Simulation summary

DFT (PBE) run on Cd5HgTe6 [C2/m, no. 12], at a pressure of 4 GPa (remark: doubtful) finished: N(E) within ~0.4 eV of EF = 0.298 states/eV per atom
DFT (PBE) run on cattierite (CoS2) finished: N(E) within ~0.4 eV of EF = 0.523 states/eV per atom, spin polarization ratio near the Fermi energy = 34.80 %, maximum site-projected spin moment = 0.777 μ_B; vs experiment: ordered moment = 0.9 μB (pyrite, for Co, 2 K)
DFT (PBE) run on Sn [Pm-3m, no. 221] finished: N(E) within ~0.4 eV of EF = 0.584 states/eV per atom
DFT (PBEsol) run on TiRuNi2Si8 [Cmmm], at 4 GPa finished: N(E) within ~0.4 eV of EF = 0.308 states/eV per atom
vdW-DF-C09 run on Ta5N6 [P63/mcm, no. 193] (remark: doubtful) finished: N(E) within ~0.4 eV of EF = 0.272 states/eV per atom
DFT (PBEsol) run on Ti6CN5 [C2/m], +3% biaxial strain in the (001) plane finished: N(E) within ~0.4 eV of EF = 0.415 states/eV per atom
revPBE+U run on Lu2Ru3Fe3Si4 [P2/m, no. 10] finished: N(E) within ~0.4 eV of EF = 0.755 states/eV per atom, spin polarization ratio near the Fermi energy = -35.11 %, maximum site-projected spin moment = 1.478 μ_B
PBE+D3(BJ) run on HgAgBrI [P3m1, no. 156], in the AuAgBrI lattice (remark: doubtful) finished: N(E) within ~0.4 eV of EF = 0.493 states/eV per atom
DFT (PBE) run on CrTiNbN3 [P3m1, no. 156], (0001)-plane biaxial strain: -3%, cell clamped out of plane (remark: doubtful) finished: N(E) within ~0.4 eV of EF = 0.431 states/eV per atom, maximum site-projected spin moment = 2.246 μ_B, total energy per atom referenced to zero strain = 38.68 meV atom⁻¹
DFT-LDA run on RbTe2Se6 [R-3m, no. 166] finished: N(E) within ~0.4 eV of EF = 0.549 states/eV per atom
DFT (PBE) run on V5B2Si [I4/mcm], +1% uniaxial strain along [110] finished: N(E) within ~0.4 eV of EF = 0.460 states/eV per atom, total energy per atom referenced to zero strain = 1.389 meV atom⁻¹, stress along the uniaxial loading direction (positive for tension) = 3.904 GPa
r2SCAN meta-GGA run on Fe2SnSi [P-6m2], at 3 GPa finished: N(E) within ~0.4 eV of EF = 0.579 states/eV per atom, spin polarization ratio near the Fermi energy = -19.40 %, maximum site-projected spin moment = 1.997 μ_B
r2SCAN meta-GGA run on GaB5P3As3 [P3m1], +1% uniaxial strain along [0001] finished: N(E) within ~0.4 eV of EF = 0.158 states/eV per atom
DFT-LDA run on Ti3MoSi2C6 [C2, no. 5], (001) biaxial strain, ε = +2% finished: N(E) within ~0.4 eV of EF = 0.481 states/eV per atom
DFT-LDA run on NaFeO2 [R-3m, no. 166], FM ordering (remark: doubtful) finished: N(E) within ~0.4 eV of EF = 0.622 states/eV per atom, spin polarization ratio near the Fermi energy = -95.36 %
DFT-LDA run on PbSi2S [Cm, no. 8], at a pressure of 4.5 GPa (remark: doubtful) finished: N(E) within ~0.4 eV of EF = 0.284 states/eV per atom
r2SCAN+rVV10 run on ZrPt3Se8 [P2/m, no. 10], at a pressure of 2 GPa finished: N(E) within ~0.4 eV of EF = 0.224 states/eV per atom
r2SCAN+rVV10 run on TiMo2NbS8 [P3m1, no. 156] finished: N(E) within ~0.4 eV of EF = 0.278 states/eV per atom
r2SCAN meta-GGA run on WHfS4 [P-3m1, no. 164] finished: N(E) within ~0.4 eV of EF = 0.102 states/eV per atom
DFT (PBEsol) run on VWTi2O8 [Pmmm, no. 47] (remark: doubtful: the average over energy may be far from the value at the Fermi level itself, and can even change the other way) finished: N(E) within ~0.4 eV of EF = 0.478 states/eV per atom, spin polarization ratio near the Fermi energy = 34.65 %
DFT (PBE) run on CuRu2P2I2 [F-43m], +1% uniaxial strain along [111], other dimensions held finished: N(E) within ~0.4 eV of EF = 0.442 states/eV per atom, total energy per atom referenced to zero strain = 0.561 meV atom⁻¹
DFT (PBEsol) run on BiVSe4 [Cmcm], on the lattice of BiPSe4 finished: N(E) within ~0.4 eV of EF = 0.229 states/eV per atom
DFT (PBEsol) run on BaFe2S3 [Cmcm, no. 63], in the BaFe2Se3 lattice finished: N(E) within ~0.4 eV of EF = 0.770 states/eV per atom
DFT (PBEsol) run on Nb3CN2 [C2/m, no. 12] finished: N(E) within ~0.4 eV of EF = 0.428 states/eV per atom
r2SCAN meta-GGA run on VNbMo2O10 [P4mm, no. 99], +1.2% shear, axes [001] and [100] finished: N(E) within ~0.4 eV of EF = 0.202 states/eV per atom, spin polarization ratio near the Fermi energy = -27.66 %, maximum site-projected spin moment = 0.800 μ_B
r2SCAN meta-GGA run on RuPtAg2Al8 [C2, no. 5] finished: N(E) within ~0.4 eV of EF = 0.422 states/eV per atom
DFT (PBE) run on W2MoReTe8 [Pm, no. 6] finished: N(E) within ~0.4 eV of EF = 0.356 states/eV per atom
DFT (PBEsol) run on AgCuAs2S2 [Pmc21], +1.6% uniaxial strain along [100], other dimensions held finished: N(E) within ~0.4 eV of EF = 0.125 states/eV per atom, total energy per atom referenced to zero strain = 1.328 meV atom⁻¹, stress along the uniaxial loading direction (positive for tension) = 1.320 GPa
DFT (PBE) run on HfZrCN [Cm, no. 8] finished: N(E) within ~0.4 eV of EF = 0.321 states/eV per atom, relative energy vs. Pmm2 ordering = 17.77 meV atom⁻¹
rev-vdW-DF2 run on Zr2TiMoSe8 [P2/m] finished: N(E) within ~0.4 eV of EF = 0.473 states/eV per atom
DFT (PBEsol) run on TaWSe2Te2 [P3m1, no. 156], (0001) biaxial strain, ε = -1.5% (remark: doubtful) finished: N(E) within ~0.4 eV of EF = 0.481 states/eV per atom
vdW-DF-cx run on ScNb2VB4 [P1, no. 1] finished: N(E) within ~0.4 eV of EF = 0.456 states/eV per atom